According to PBE, a B-for-N substitution (BN) in ε-Fe<sub>3</sub>N (16.7% B) has an electronic DOS in a window of about ±0.4 eV centered on the Fermi energy of 0.835 states/eV per atom, a spin polarization near the Fermi level of -38.37 %, a total spin magnetic moment of the cell of 37.25 μB and a maximum spin magnetic moment on a single atom of 2.195 μB. At the r2SCAN level, a Li-for-Cu substitution (LiCu) in CuSnO<sub>2</sub> (P4mm, tetragonal) (1 in 8) (remark: doubtful: it includes the strain energy of another functional's geometry) shows a substitution energy of -2.00 eV. At the LDA level, ordered Ge<sub>0.4</sub>Si<sub>0.6</sub> (R3m, rhombohedral) shows a computed widest DOS gap near the Fermi level E<sub>F</sub> of 0.299 eV and a computed gap between the highest occupied and lowest unoccupied levels of 0.299 eV. According to PBEsol, the (11-20) facet of InGaAsBi (R3m, rhombohedral) (4.4 Å film) has an avg. NN distance r<sub>NN</sub> of 2.537 Å, a film thickness t from the outermost nuclear positions of 3.021 Å and a smallest interatomic separation of 2.428 Å. At the PBE+rVV10L level, the (100) facet of D022 Pd<sub>3</sub>V (I4/mmm, tetragonal) (7.6 Å film) shows an electronic DOS in a window of about ±0.2 eV centered on the Fermi energy of 1.007 states/eV per atom, a spin polarization near the Fermi level of 42.31 % and a maximum spin magnetic moment on a single atom of 1.305 μB. According to PBE, the (0001) facet of C40 NbSi<sub>2</sub> (11.0 Å film) has an electron work function of 4.07 eV. Experiment gives NbSi2 (P6222) a work function of 4.18 eV (298 K). At the PBEsol level, the (001) facet of orthorhombic SnF<sub>2</sub> (12.4 Å film) shows an ionization potential (IP) of 5.61 eV. According to r2SCAN, an Al-for-Ge substitution (AlGe) in a sheet of ordered Sn<sub>0.5</sub>Ge<sub>0.5</sub>S<sub>0.5</sub>Se<sub>1.5</sub> (25% Al) (remark: doubtful) has an electron work function of 6.18 eV. At the HSE06@PBE level, the (010) facet of ordered Al<sub>0.25</sub>Ga<sub>0.75</sub>As (Cm, monoclinic) (9.9 Å film) shows a computed energy gap of 1.91 eV. Experimentally, Al0.25Ga0.75As (alloy, F-43m) has a band gap of 1.81 eV (film, 300 K, direct, reflectivity). At the PBE level, a Bi-for-Si substitution (BiSi) (next to 5 Si, 1 Ta and 4 W) in W<sub>3</sub>TaSi<sub>8</sub> (Fmmm, orthorhombic) (1 in 16) shows an electronic DOS in a window of about ±0.4 eV centered on the Fermi energy of 0.233 states/eV per atom. According to PET-OMAD-S+D3(BJ) (machine-learned potential), Mo<sub>2</sub>WS<sub>3</sub>Se<sub>3</sub> (Cm, monoclinic) (remark: without LO-TO splitting) has an ω<sub>max</sub>(Γ) of 431 1/cm. At the AM05 level, a Pd-for-Ni substitution (PdNi) in NiPtSi<sub>2</sub> (Pmn2<sub>1</sub>, orthorhombic) (under -3.6% of biaxial strain in the (010) plane (on the ordered crystal's own axes), 25% Pd) shows an electronic DOS in a window of about ±0.4 eV centered on the Fermi energy of 0.276 states/eV per atom. According to PBE, PdPtFe<sub>2</sub> (Pmmm, orthorhombic) has an electronic DOS in a window of about ±0.2 eV centered on the Fermi energy of 0.640 states/eV per atom, a mean magnitude of the group velocity on the Fermi surface of 4.444 10⁵ m/s, a spin polarization near the Fermi level of -46.59 % and a maximum spin magnetic moment on a single atom of 2.887 μB. At the PBEsol level, Fe<sub>2</sub>BaOS<sub>2</sub> (Pmmn, orthorhombic) shows a cell parameter a of 3.863 Å, a cell parameter along the b axis of 9.447 Å, a unit-cell parameter c of 6.469 Å, a ρ of 4.630 g/cm^3, an avg. NN distance r<sub>NN</sub> of 2.149 Å and a smallest interatomic separation of 1.886 Å. When Fe2BaOS2 (Pmmn) is measured, a = 4.004, b = 9.573, c = 6.476 Å (293 K, neutron powder diffraction, on the paper's own axes). At the PBE level, the (001) surface of rock-salt SnAs (Fm-3m) (8.6 Å film) (remark: doubtful) shows an electronic DOS in a window of about ±0.2 eV centered on the Fermi energy of 0.633 states/eV per atom. At the r2SCAN level, a sheet of InGaSe2 (R3m) (1 layer) (remark: doubtful) shows an ionization potential (IP) of 6.36 eV. At the PBEsol level, ordered In<sub>0.5</sub>Al<sub>0.5</sub>P (P-4m2, tetragonal) shows a formation energy per atom of -0.38 eV atom⁻¹. At the PBEsol level, a neutral P-on-Mo antisite in MoPO5 (P4/n) (28-atom cell, from the pure elements) shows a formation enthalpy of 2.00 eV. At the PBE level, an In-for-Si substitution (InSi) (4-fold site) in ordered Ge<sub>0.5</sub>Si<sub>2.5</sub>N<sub>4</sub> (R-3m, rhombohedral) (1 in 20) shows a cell parameter a of 5.606 Å, a unit-cell parameter c of 13.82 Å, an average nearest-neighbor distance at the 4-coordinate dopant site of 2.053 Å and a volumetric strain based on volume per atom of 2.641 %. At the optB88-vdW level, a sheet of GeSb2Te4 (R3m) (1 layer) shows a computed energy gap of 0.42 eV. At the MACE-MPA-0 (machine-learned potential) level, YLaSb<sub>2</sub> (R-3m, rhombohedral) shows an arithmetic mean of the Voigt and Reuss shear moduli of 32.35 GPa, a Hill-averaged Young's modulus of 80.80 GPa, an elastic tensor component C<sub>11</sub> of 94.85 GPa, an elastic tensor component C<sub>12</sub> of 29.14 GPa, an elastic tensor component C<sub>13</sub> of 37.89 GPa and an elastic tensor component C<sub>33</sub> of 83.16 GPa. At the PET-OMat-S+D3(BJ) (machine-learned potential) level, Cd2SeS (P-4m2) shows a mixing enthalpy with respect to F-43m CdS and F-43m CdSe of 5.119 meV atom⁻¹. At the PBEsol level, the (11-20) facet of TaZrC<sub>2</sub> (R-3m, rhombohedral) (8.0 Å film) shows an electronic DOS in a window of about ±0.2 eV centered on the Fermi energy of 0.286 states/eV per atom. At the LDA level, the (11-20) facet of hexagonal ZnTe (P6<sub>3</sub>mc, hexagonal) (8.6 Å film) (remark: doubtful: it includes the strain energy of another functional's geometry) shows a surface formation energy of 0.45 J m⁻². In experiments on ZnTe (F-43m), the surface energy is 0.56 J/m² ((110) face, fracture energy, fracture experiments). According to PBE, Bi<sub>2</sub>In<sub>2</sub>Ni<sub>3</sub> (C2/m, monoclinic) has an electronic DOS in a window of about ±0.2 eV centered on the Fermi energy of 0.500 states/eV per atom. According to PBEsol, a Sn-for-Al substitution (SnAl) in Al<sub>2</sub>ZnO<sub>4</sub> (I4<sub>1</sub>/amd, tetragonal) (1 in 8) has a cell parameter a of 5.830 Å, a unit-cell parameter c of 8.229 Å, an average nearest-neighbor distance at the 6-coordinate dopant site of 2.154 Å and a volumetric strain based on volume per atom of 5.306 %. At the PBE level, a sheet of BiSbSe3 shows an avg. NN distance r<sub>NN</sub> of 2.816 Å, a vertical distance between the top and bottom atoms of 6.988 Å, a cell parameter a of 4.115 Å, a cell parameter along the b axis of 7.176 Å and an average distance between Se and its 3 nearest neighbours of 2.904 Å. At the PBEsol level, the (110) surface of FePtNi2 (Pmmm) (4.2 Å film) shows an electronic DOS in a window of about ±0.2 eV centered on the Fermi energy of 1.046 states/eV per atom, a spin polarization near the Fermi level of -56.66 % and a maximum spin magnetic moment on a single atom of 2.970 μB. According to HSE06, the (11-20) facet of ZnBe<sub>3</sub>S<sub>2</sub>Te<sub>2</sub> (R3m, rhombohedral) (3.8 Å film) has an ionization potential (IP) of 6.56 eV. At the SevenNet-0+D3(BJ) (machine-learned potential) level, rhombohedral Sn<sub>2</sub>K<sub>2</sub>O<sub>3</sub> shows a formation energy per atom of -1.56 eV atom⁻¹. At the PBE level, the (10-10) surface of WN (P63mc) (10.0 Å film) shows an electronic DOS in a window of about ±0.4 eV centered on the Fermi energy of 0.586 states/eV per atom. At the PBE+D3(BJ) level, the neutral Li interstitial (Li<sub>i</sub>) in NbWS<sub>2</sub>Se<sub>2</sub> (P3m1, trigonal) (24-atom cell, from the pure elements) shows a formation enthalpy of -2.17 eV.